- PbSn₂HgSe₄ (Imma, orthorhombic), 46% unlike-species pairs, Imma ordering: DFT-r2SCAN V/N 26.9 Å^3/atom
- Mg₂Ni₂Si₃ (C2/m, monoclinic), uniaxially strained by -2% along [100]: DFT-PBEsol V/N 13.7 Å^3/atom
- MoSiC₂ (P4̄m2, tetragonal), pressure: 5 GPa: DFT (LDA) V/N 11.1 Å^3/atom
- MgRuGa (Amm2, orthorhombic): vdW-DF3-opt1 V/N 14.7 Å^3/atom
- Ti₃MoSi₄ (Pmmm, orthorhombic), -1.5% (001) biaxial strain: DFT-r2SCAN V/N 14.2 Å^3/atom
- Zr2STe3 (Pm): r2SCAN+rVV10 V/N 29.5 Å^3/atom
- FePd₂Ni (P2/m, monoclinic), pressure: 8 GPa: DFT-PBEsol V/N 12.6 Å^3/atom
- Sr₄Zn (I4/mmm, tetragonal), +1.2% (100) biaxial strain: DFT (LDA) V/N 37.2 Å^3/atom
- Hf₃Co₆B₃Si₂Ge (Fmm2, orthorhombic), -0.75% (001) biaxial strain: LDA+SOC V/N 11.2 Å^3/atom
- Ta5W (P-3m1): EAM (force field) V/N 17.6 Å^3/atom
- Li₂UO₄ (Cmmm, orthorhombic): MACE-MPA-0 (machine-learned potential) (remark: doubtful: it relaxed to a cell whose proportions differ from the given one's by over 8%) V/N 13.4 Å^3/atom [observed: Li2UO4 (Pnma): volume = 11.73 Å³/atom (diffraction)]
- TiAgGe2 (P4/nmm): DFT-PBEsol V/N 16.1 Å^3/atom
- Cu₄CdHgCl₈ (Amm2, orthorhombic): DFT-PBEsol V/N 23.0 Å^3/atom
- chalcopyrite CdSiAs₂, uniaxially strained by -2% along [001]: DFT-HSE06 V/N 23.8 Å^3/atom
- rhombohedral S, +1.5% (0001) biaxial strain: HSE06+D3 V/N 26.6 Å^3/atom [observed: unstrained S (R-3): volume = 23.56 Å³/atom (183 K, diffraction)]
- brownmillerite Ba₂In₂O₅: DFT-r2SCAN V/N 17.1 Å^3/atom [observed: volume = 16.97 Å³/atom (diffraction)]